DFT results

In3Al2GaO6, isolated sheet | DFT-LDA (remark: doubtful) | valence band maximum below the vacuum level: 5.54 eV
NiCu [C2/m] | r2SCAN meta-GGA | Fermi-surface average of vF: 2.432 10⁵ m/s
Sc2GeSiO7 [Cm] | DFT-LDA (remark: doubtful) | harmonic average of the effective mass of holes over crystal directions: 2.645 m₀
Ge3Si5C4 [P3m1], at 3 GPa | GFN1-xTB (tight binding) | volume: 15.3 Å3/atom
TlScF4 [P4/mmm] | DFT-LDA | lowest ω_opt(Γ) (< 0 if imaginary): -72.60 cm^-1
NaBiS2 (sodium bismuth sulfide) [R-3m], (0001) in-plane biaxial strain of +1.6% | DFT (PBEsol) | lowest ω_opt(Γ) (< 0 if imaginary): 84.61 cm^-1 | mean high-frequency relative permittivity: 8.744 | orientationally averaged refractive index in the long-wavelength limit: 2.957
Sc2PCl2Br [P2/m] | PET-OMat-S+D3(BJ) (machine-learned potential) | enthalpy of formation: -1.63 eV/atom
TiVTe4, isolated sheet | DFT-LDA | E_vac − EF: 5.01 eV
rock-salt silver fluoride [Fm-3m] | PW91 | volume: 15.6 Å3/atom [expt.: volume 14.89 Å³/atom (diffraction)]
AlInGa6Sb6As2 [Imm2], [010] axis strained uniaxially by -0.8% | DFT (PBE) | strain energy: 0.389 meV/atom | uniaxial stress (tension positive): -0.534 GPa
Cs4Mn3ZnF12 [R-3m] | PBE+U | enthalpy of formation: -2.94 eV/atom
AlVS4 [Cmmm] | DFT (PBE) | computed E_gap: 0.00 eV
TaMo3S8 [Pmm2], uniaxially strained by -2.4% along [001], zero transverse strain | r2SCAN+D3(BJ) | N(E) within ~0.4 eV of EF: 0.217 states/eV per atom | strain energy: 8.048 meV/atom | uniaxial stress (tension positive): -5.805 GPa
zinc-blende InP [F-43m], +3% biaxial strain in the (001) plane | GW (G0W0 from PBE) | computed lowest direct band-gap energy E_dir: 0.843 eV [expt.: unstrained InP (F-43m): band gap 1.35 eV (300 K)]
HfTi3O8 [Immm] | DFT (PBEsol) (remark: doubtful: it includes the strain energy of another functional's geometry) | enthalpy of formation: -3.23 eV/atom
InBSb2 [Cm] | r2SCAN meta-GGA | N(E) within ~0.2 eV of EF: 0.418 states/eV per atom
KCr3As5O19 [Cm] | r2SCAN meta-GGA | highest spin moment of any atom: 2.240 μB
TaWCrC [P-3m1], [0001] axis strained uniaxially by +1.2% | optB88-vdW | N(E) within ~0.2 eV of EF: 0.860 states/eV per atom | strain energy: 2.078 meV/atom | uniaxial stress (tension positive): 4.055 GPa
alpha-WB [I41/amd], -1.6% biaxial strain in the (001) plane | MACE-MPA-0 (machine-learned potential) | strain energy: 11.18 meV/atom | mean in-plane stress σ∥ (positive = tensile): -10.61 GPa
ZnSn3O4 [P4mm] | rev-vdW-DF2 | harmonic average of the effective mass of holes over crystal directions: 0.913 m₀
Ca3CoVO6 [C2/c] | r2SCAN meta-GGA | highest spin moment of any atom: 2.620 μB
Ta2AsP [Imm2], +0.8% biaxial strain in the (100) plane | DFT (PBEsol) | d_max from Ta to its first coordination shell: 2.610 Å | (100) out-of-plane strain: -0.677 %
Cd3Mn2Te5 [R-3m], uniaxially strained by +2.25% along [11-20], zero transverse strain | MACE-MPA-0 (machine-learned potential) (remark: not the ground state) | strain energy: 2.756 meV/atom | uniaxial stress (tension positive): 1.400 GPa
Zn3S2Te [P3m1] | Stillinger-Weber (force field) | C44: 27.21 GPa
HfSn2S6, isolated sheet | DFT (PBE) | electron affinity (EA): 5.64 eV
HgMnTe2 [Cm] | PET-OMat-S+D3(BJ) (machine-learned potential) | Debye temperature from elastic constants: 134.5 K
Hg4ZnSe5 [R3m] | Stillinger-Weber (force field) | lowest ω_opt(Γ) (< 0 if imaginary): 25.00 cm^-1
CsLiCrO4 [F-43m], -1.5% biaxial strain in the (111) plane | DFT (PBE) (remark: doubtful) | harmonic average of the effective mass of holes over crystal directions: 2.678 m₀
VSn2 [Fddd], [010] axis strained uniaxially by +1.6% | WC | N(E) within ~0.4 eV of EF: 0.702 states/eV per atom
cubic CsPbBr3 [Pm-3m] | GW (G0W0 from PBE) | computed lowest direct band-gap energy E_dir: 2.734 eV
TaWMo3As5 [P3m1] | PET-OMAD-S (machine-learned potential) (remark: without LO-TO splitting) | top zone-centre optical mode: 293 cm^-1
Al6Se7 [P2_1/m], fixed In6Se7 cell | DFT (PBE) | average nearest-neighbour interatomic distance: 2.524 Å | mean radius of the first coordination shell around the aluminum site: 2.827 Å